DFT results

According to DD-PBE0, C4H4Cl2HgN2 (C2/c) has a theoretical E_g (direct) of 4.846 eV. At the B3LYP level, C17H15NO4 (P1) ((001) in-plane biaxial strain of +1%) shows a theoretical E_g (direct) of 3.708 eV. According to DFT-PBEsol, ordered Rb0.25K1.75O (Imm2) has a theoretical E_g (direct) of 0.629 eV. According to HSE06+D3(BJ), C14H10N2 (P21/c) (at 2 GPa) has a theoretical E_g (direct) of 3.321 eV. According to DFT-HSE06, UNa4O5 (I4/m) has a theoretical E_g (direct) of 4.178 eV. According to GW (G₀W₀@r2SCAN), Ti2BaO5 (Pnma) ((100) in-plane biaxial strain of -0.75%) has a theoretical E_g (direct) of 5.055 eV. According to r2SCAN0, ordered Cd0.375Hg0.625S0.5Se0.5 (P3m1) has a theoretical E_g (direct) of 1.032 eV. According to HSE06@PBE, tetragonal PtS ((001) in-plane biaxial strain of -1.5%) has a theoretical E_g (direct) of 1.518 eV. Experiment gives unstrained PtS (P42/mmc) a band gap of 0.64 eV (thermal gap). At the DFT-r2SCAN level, ordered Pb2MgSe2.5Te0.5 (P-3m1) ((11-20) in-plane biaxial strain of +1.2%) shows a theoretical E_g (direct) of 0.877 eV. At the DFT-HSE06 level, Sn2HgCa4 (R-3m) (remark: doubtful: the gap is so narrow that the bands may be crossed or inverted) shows a theoretical E_g (direct) of 0.794 eV. At the WC level, LiNa2SbSe4 (I-4) shows a theoretical E_g (direct) of 1.176 eV. According to M06-SX, SrO2 (C2/c) ([010]–[001] shear strain: +2.25%) has a theoretical E_g (direct) of 5.948 eV. At the DFT-HSE06 level, Cu2Se (Cmcm) (remark: doubtful) shows a theoretical E_g (direct) of 1.228 eV. As measured, Cu2Se (fluorite, Fm-3m) has a band gap of 1.2 eV (300 K, direct, uncertain). According to DD-r2SCANH, LiBSe2 (I-42d) (-1% [001] uniaxial strain) has a theoretical E_g (direct) of 3.255 eV and a median photon energy hν for optical transitions of 7.330 eV. At the evGW@r2SCAN level, TaTl2SBr5 (I4mm) shows a theoretical E_g (direct) of 4.027 eV. According to SCAN0, BeCd3SSe3 (P3m1) has a theoretical E_g (direct) of 2.719 eV. According to SCAN0, SiSe2 (P-3m1) (-3% [11-20] uniaxial strain, lateral dimensions fixed) has a theoretical E_g (direct) of 2.848 eV. According to DD-r2SCANH, PbSrPBr (R3m) has a theoretical E_g (direct) of 2.278 eV. According to r2SCAN0, ordered In0.8Ga0.2P (I-4) (in the In4GaAs5 lattice) has a theoretical E_g (direct) of 1.749 eV. In the lab, unstrained In0.8Ga0.2P (alloy, F-43m) shows a band gap of 1.54 eV (single crystal, 300 K, direct, absorption). According to DFT-HSE06, CdCu2Cl4 (I-42m) has a theoretical E_g (direct) of 2.515 eV. According to GW (G₀W₀@r2SCAN), Bi2SiN2O2 (P-3m1) has a theoretical E_g (direct) of 2.099 eV and a median photon energy hν for optical transitions of 5.714 eV. At the HSE06+D3 level, SiS2 (I4/mcm) shows a theoretical E_g (direct) of 4.193 eV and a hole effective mass (harmonic mean over directions) of 2.018 m₀. According to HSE06+D3(BJ), Sn2HfS6 (C2/m) (in the HfSn2Se6 lattice) has a theoretical E_g (direct) of 1.648 eV. According to SOGGA11, δ-GaSe (P63mc) has a theoretical E_g (direct) of 1.653 eV. When GaSe (P63mc) is measured, the band gap is 3.5 eV (film, 1 layer, 77 K, scanning tunnelling spectroscopy).